We ran CHGNet 0.3.0+D3(BJ) (machine-learned potential) on W<sub>2</sub>MoS<sub>6</sub> (Cm, monoclinic) (+2.4% (001) biaxial strain) and found that its strain energy is 5.795 meV atom⁻¹ and its average in-plane stress (σ<sub>xx</sub> + σ<sub>yy</sub>)/2 (tensile > 0) is 2.187 GPa.
When CoCu (P-6m2) (+0.75% biaxial strain in the (10-10) plane) is calculated with DFT (r2SCAN), the net magnetization is 0.89 μ_B/atom.
When Li<sub>2</sub>MnSnS<sub>4</sub> (I-42m, tetragonal) is calculated with DFT (PBE) (remark: doubtful), the harmonic average of the effective mass of holes over crystal directions is 0.678 m_e.
When ordered PdCoSe<sub>0.5</sub>S<sub>0.5</sub>Te (P3m1, trigonal) is calculated with DFT (PBE), the mass per unit volume is 8.112 g/cm3, the average nearest-neighbor distance is 2.543 Å, the unit cell dimension a is 3.834 Å, the cell parameter along the c axis is 11.20 Å and the average of the 8 shortest interatomic distances from the Co site is 2.582 Å.
When Ta<sub>4</sub>C<sub>3</sub>N (Fmm2, orthorhombic) is calculated with DFT (PBEsol), the unit cell dimension a is 5.711 Å, the lattice parameter b is 6.000 Å, the cell parameter along the c axis is 10.38 Å, the mass per unit volume is 14.45 g/cm3, the average nearest-neighbor distance is 2.232 Å and the shortest N–neighbor distance in the first coordination shell is 2.238 Å.
When FeCuSi<sub>4</sub> (R-3m, rhombohedral) is calculated with PET-OMat-S (machine-learned potential), the E<sub>form</sub> is -0.12 eV per atom.
We ran DFT (PBEsol) on Sc<sub>2</sub>AsPO<sub>8</sub> (I-4m2, tetragonal) (remark: doubtful) and found that its m<sub>e</sub>* is 0.90 m_e.
We ran DFT (PBE) on Cd<sub>2</sub>OFCl (Cmme, orthorhombic) (fixed Pb<sub>2</sub>OFCl cell) and found that its average nearest-neighbor distance is 2.275 Å and its average of the 4 shortest interatomic distances from the Cd site is 2.283 Å.
As measured, InBO3 (R-3c) has a volume of 10.36 Å³/atom (296 K, diffraction). We ran PET-OMat-S (machine-learned potential) on calcite-type indium borate and found that its volume is 10.9 Å³ per atom.
We ran PET-MAD-S 1.6 (machine-learned potential) on Mg<sub>2</sub>TlAlCl<sub>8</sub> (Cmmm, orthorhombic) and found that its volume is 27.3 Å³ per atom.
We ran MS2 on Ge2V3C3Sn2 (P3m1) (on the lattice of Ge2Si3C3Sn2) and found that its net magnetization is 0.10 μ_B/atom.
We ran DFT (PBEsol) on a 2D form of MoReS<sub>2</sub>Te<sub>2</sub> (uniaxial strain ε<sub>xx</sub> = +1.2%, x ∥ shortest lattice vector) (remark: doubtful) and found that its work function is 3.74 eV.
We ran rVV10 on Ge<sub>2</sub>VBiS<sub>5</sub> (P3m1, trigonal) (external pressure of 1.5 GPa) and found that its net magnetization is 0.22 μ_B/atom.
In experiments on TiFeO3 (R3c), the density is 4.9 g/cm³ (wangdaodeite (LiNbO3 type)) and a = 5.123, c = 13.76 Å (powder diffraction). When LiNbO3-type TiFeO<sub>3</sub> is calculated with DFT (PBEsol), the mass per unit volume is 4.989 g/cm3, the average nearest-neighbor distance is 1.922 Å, the unit cell dimension a is 5.037 Å, the cell parameter along the c axis is 13.79 Å and the shortest distance between iron and a neighbouring atom is 2.011 Å.
When CuIn<sub>2</sub> (Amm2, orthorhombic) (external pressure of 1 GPa) is calculated with DFT (PBE), the volume is 22.6 Å³ per atom.
When GeZrN2 (R-3m) is calculated with rVV10 (remark: doubtful: the gap is so narrow that the bands may be inverted), the harmonic average of the effective mass of holes over crystal directions is 0.266 m_e.
When ordered K<sub>0.5</sub>Na<sub>0.5</sub>AlTe<sub>2</sub> (I422, tetragonal) is calculated with vdW-DF-cx, the m<sub>e</sub>* is 0.30 m_e.
When ZnInAlO<sub>4</sub> (Imma, orthorhombic) is calculated with MACE-MPA-0 (machine-learned potential), the bulk modulus B<sub>0</sub> is 160 GPa.
We ran DFT (PBE) on Zn<sub>3</sub>S<sub>2</sub>Se (P3m1, trigonal) (+4.5% (0001) biaxial strain) and found that its computed energy gap is 1.22 eV.
When GaN (wurtzite, P63mc) at ambient pressure is measured, the band gap is 3.4 eV (optical). We ran PBE0@PBE on wurtzite gallium nitride (external pressure of 5 GPa) and found that its computed min. direct gap is 3.799 eV.
Measurements on TiO2 (phase not stated) find a band gap of 3.1 eV (approximate). When TiO<sub>2</sub> (titanium dioxide) (P4<sub>2</sub>/nmc, tetragonal) is calculated with GW (G0W0 from PBE), the computed energy gap is 3.81 eV.
Experimentally, unstrained BiOCl (tetragonal, P4/nmm) has a band gap of 3.44 eV (powder, UV-vis diffuse reflectance). When matlockite-type bismuth oxychloride (uniaxial ε_[001] = +2%, ε<sub>⊥</sub> = 0) is calculated with PBE+D3(BJ), the computed energy gap is 2.62 eV.
When ordered Al<sub>0.75</sub>In<sub>0.25</sub>Sb (P-43m, cubic) is calculated with DFT (PBE) (remark: doubtful), the one-third of the trace of the high-frequency dielectric tensor is 13.79 and the long-wavelength index of refraction (isotropic average) is 3.714.
We ran WC on BaLiAgGeSe<sub>4</sub> (I-4, tetragonal) (+3% uniaxial strain parallel to [001]) and found that its volume is 26.2 Å³ per atom.